Simulation summary

- alpha-zirconium monosilicide in Pnma: r²SCAN volume 17.7 Å³/atom; vs measured: volume 17.41 Å³/atom (diffraction)
- Pb3SnTi2O9 in Cmmm, at 3 GPa: GGA-PBEsol volume 12.4 Å³/atom
- chromium molybdenum carbide (CrMoC) in P3m1: GGA-PBE volume 11.2 Å³/atom
- intermetallic RhHgPb4 in I422, -0.75% uniaxial strain along [100]: r²SCAN volume 25.4 Å³/atom